DFT results

Q: What does DFT (PBEsol) give for trigonal Re$_2$MoO$_9$ in P-3m1, no. 164?
A: The density of states within about 0.4 eV of the Fermi level is 0.183 states/eV per atom.

Task: estimate the DFT-LDA result for rhombohedral Ti$_4$WC$_5$ in R-3m, no. 166 (-0.8% biaxial strain in the (0001) plane).
Answer: density of states within about 0.2 eV of the Fermi level 0.243 states/eV per atom

Task: estimate the GFN1-xTB (tight binding) result for monoclinic Ga$_4$SbP$_3$As$_2$ in Cm, no. 8 (+1% biaxial strain in the (001) plane).
Answer: volume 24.0 Å³/atom

Q: What does Stillinger-Weber (force field) give for orthorhombic Cd$_3$HgS$_2$Se$_2$ in Pmm2, no. 25 (+0.75% biaxial strain in the (100) plane)?
A: The volume is 26.6 Å³/atom.

Q: What does r2SCAN meta-GGA give for a sheet of NiTe?
A: The work function is 4.62 eV.

Task: estimate the DFT (PBE) result for monoclinic PtNiGeSi in P2$_1$/m, no. 11 (-2.25% biaxial strain in the (100) plane, other dimensions held).
Answer: mean distance to the nearest neighbour 2.336 Å, shortest distance from Si to its first shell of neighbours 2.262 Å and longest distance from Si to its first shell of neighbours 2.449 Å

Q: What does GW (G₀W₀@PBE) give for orthorhombic SnSi$_2$ in Imm2, no. 44?
A: The calculated band gap is 0.73 eV.

Q: What does GW (G₀W₀@PBE) give for tetragonal SiGe in I-4m2, no. 119 (+3% uniaxial strain along [110])?
A: The calculated band gap is 0.73 eV.
As measured, Si0.5Ge0.5 (alloy, amorphous) has an optical gap of 1.43 eV (film, hydrogenated a-Si,Ge:H, about 50 at.% Ge, magnetron sputtered, Tauc plot).

Task: estimate the DFT (PBEsol) result for HfZr3O8 in Pmm2 (+2.4% biaxial strain in the (100) plane, other dimensions held) (remark: doubtful).
Answer: hole mass (harmonic mean over directions) 1.264 m_e

Task: estimate the DFT-LDA result for trigonal YScInN$_3$ in P3m1, no. 156 (+1.2% shear strain between [11-20] and [0001]) (remark: doubtful).
Answer: electron effective mass 0.47 m_e

Q: What does r2SCAN meta-GGA give for rock-salt lanthanum phosphide in Fm-3m, no. 225 (-2.4% biaxial strain in the (001) plane)?
A: The energy relative to the unstrained cell is 21.00 meV/atom and the mean in-plane stress, positive in tension is -5.228 GPa.

Q: What does DFT-LDA give for orthorhombic AlBN$_2$ in Amm2, no. 38?
A: The volume is 10.2 Å³/atom.

Q: What does DFT (PBEsol) give for tetragonal MgZnO$_2$ in I4$_1$/amd, no. 141?
A: The calculated band gap is 1.85 eV.
When Mg0.5Zn0.5O (alloy) is measured, the band gap is 4.5 eV (film).

Task: estimate the PET-OMat-S (machine-learned potential) result for NbW2MoSi8 in Cmmm (+3% biaxial strain in the (100) plane).
Answer: energy relative to the unstrained cell 36.94 meV/atom and mean in-plane stress, positive in tension 13.18 GPa

Q: What does r2SCAN meta-GGA give for YLaTaNbO8 in P2?
A: The mean distance from the La site to its 6 nearest neighbours is 2.436 Å.

Q: What does PBE+D3 give for inverse spinel Mg2SnO4 in Imma (+4.5% shear strain between [010] and [001])?
A: The calculated band gap is 2.27 eV.

Q: What does DFT (PBEsol) give for a sheet of PdPtSe2S2 (+0.75% uniaxial strain along a shortest lattice vector)?
A: The electron affinity is 4.14 eV.

Task: estimate the PBE+D3(BJ) result for HfZrCl6 in P312 (at 6 GPa).
Answer: change in volume -13.91 %

Task: estimate the DFT-LDA result for cubic copper(I) sulfide (Cu$_2$S) in Pn-3m, no. 224 (-1.5% biaxial strain in the (001) plane).
Answer: volume 18.7 Å³/atom
When unstrained Cu2S (P43212) is measured, the volume is 15.02 Å³/atom (diffraction).

Q: What does PET-OMAD-S+D3(BJ) (machine-learned potential) give for wurtzite lithium chloride?
A: The energy relative to the rocksalt structure is 52.46 meV/atom.

Task: estimate the DFT-LDA result for tetragonal Ba$_2$BiNbO$_6$ in P4/mmm, no. 123 (at 16 GPa).
Answer: volume 14.1 Å³/atom

Task: estimate the DFT (PBEsol) result for hexagonal MnNiGe.
Answer: calculated band gap 0.00 eV

Task: estimate the PET-MAD-S 1.6 (machine-learned potential) result for tetragonal CsScCl$_4$ in P4$_2$/nmc, no. 137 (-1% biaxial strain in the (001) plane).
Answer: energy relative to the unstrained cell 0.476 meV/atom and mean in-plane stress, positive in tension -0.205 GPa

Task: estimate the DFT (PBEsol) result for orthorhombic MnFe$_2$Co$_2$ in Imm2, no. 44 (-2% uniaxial strain along [100]) (remark: doubtful).
Answer: volume 10.0 Å³/atom